First-principles data

We ran HSE06 on MgCd2Zn2S5 in Imm2 ((001)-plane biaxial strain: +1%) and found that its atomic volume is 23 Å^3/atom.
When YLiSTe in R-3m is calculated with PET-OMAD-S (machine-learned potential) (remark: without LO-TO splitting), the highest phonon wavenumber at q = 0 (without LO–TO splitting) is 308 cm^-1.
When unstrained HgMoO4 (C2/c) is measured, the volume is 13.58 Å³/atom (diffraction). We ran r2SCAN on HgMoO4 in C2/c (uniaxially strained by +0.8% along [100]) and found that its atomic volume is 14 Å^3/atom.
When HfGe4SiN8 in R3m is calculated with BLYP (remark: doubtful: it includes the strain energy of another functional's geometry), the E_f is 0.0 eV/atom.
We ran r²SCAN+D3(BJ) on 1T-Gd2CCl2 and found that its total magnetic moment per atom is 2.8 Bohr magnetons per atom.
When Nb2Zn in I4/mcm is calculated with PET-OMat-S (machine-learned potential) (remark: without LO-TO splitting), the highest phonon wavenumber at q = 0 (without LO–TO splitting) is 270 cm^-1.
When GeSi4 in C2/m is calculated with r2SCAN, the a is 12.85 Å, the b lattice parameter is 3.876 Å, the c-axis length is 9.491 Å, the crystallographic density D_x is 2.986 g cm⁻³, the mean NN distance is 2.360 Å and the angle β between the conventional lattice vectors a and c is 119.5 deg.
When WAs2 in C2/m (uniaxially strained by +3% along [010]) is calculated with PET-OMat-S (machine-learned potential) (remark: without LO-TO splitting), the highest phonon wavenumber at q = 0 (without LO–TO splitting) is 283 cm^-1.
We ran r2SCAN on Cd5MgS4Se2 in Pmm2 and found that its electron effective mass m* is 0.16 m_0.
We ran mBEEF on CdGe2 in R-3m and found that its DOS within ~0.4 eV of E_F is 0.305 states/eV per atom.
We ran PBEsol on CdAl4As4S in R3m and found that its E_f is -0.5 eV/atom.
When MgZn5Te2Se4 in Cm is calculated with MACE-MPA-0+D3(BJ) (machine-learned potential), the VRH shear modulus G is 18.94 GPa, the Hill-averaged Young's modulus is 50.86 GPa, the highest phonon frequency at q = 0 for the cell used in the calculation is 318.4 cm^-1, the Poisson's ratio ν_H in the Hill approximation is 0.343, the polycrystalline longitudinal sound velocity is 3.956 km s⁻¹ and the aggregate shear-wave velocity V_S is 1.934 km s⁻¹.
We ran GW (G0W0 from HSE06) on In3Ga2P2Sb3 in C2 ((010) in-plane biaxial strain of +1.6%, no out-of-plane cell relaxation) and found that its calculated energy gap is 0.7 eV.
When chalcopyrite MgSnAs2 (lattice fixed to that of CdSnAs2) is calculated with PBEsol+D3, the calculated minimum direct energy gap is 0.322 eV.
We ran LDA on ordered Sn0.1Si0.4Ge0.5 in R3m and found that its DOS within ~0.2 eV of E_F is 0.053 states/eV per atom.
We ran r2SCAN on SrSb2SnO6 in R3 (at 4 GPa) and found that its a is 6.009 Å, its c-axis length is 14.31 Å, its crystallographic density D_x is 6.078 g cm⁻³, its mean NN distance is 2.071 Å and its average Sb-site bond length (6 nearest neighbors) is 2.372 Å.
When ordered Ti4Zn0.5Cd0.5 in Cmmm is calculated with PBEsol (remark: doubtful: it relaxed to a cell whose proportions differ from the given one's by over 8%), the E_f is 0.0 eV/atom.
When Ga2BN2Sb in Cm is calculated with r2SCAN, the atomic volume is 15 Å^3/atom.
When D019 WIr3 in P63/mmc is calculated with PBEsol, the E_f is -0.4 eV/atom.
When HgZn2S3 in Imm2 is calculated with r2SCAN, the E_f is -0.7 eV/atom.
We ran PBEsol on Hf3Zn2In in P4/mmm (uniaxially strained by -0.5% along [001]) (remark: without LO-TO splitting) and found that its highest phonon wavenumber at q = 0 (without LO–TO splitting) is 190 cm^-1.
We ran PBEsol on BaSrMg in F-43m and found that its atomic volume is 50 Å^3/atom.
We ran PBEsol on Nb8Ag in I4/mmm and found that its DOS within ~0.2 eV of E_F is 0.954 states/eV per atom, its VRH shear modulus G is 44.02 GPa, its Hill-averaged Young's modulus is 122.0 GPa, its second-order elastic constant C11 is 230.1 GPa, its second-order elastic constant C12 is 168.6 GPa and its second-order elastic constant C13 is 138.1 GPa.
When K4SeTe in P4/mmm is calculated with PBEsol (remark: without LO-TO splitting), the highest phonon wavenumber at q = 0 (without LO–TO splitting) is 145 cm^-1.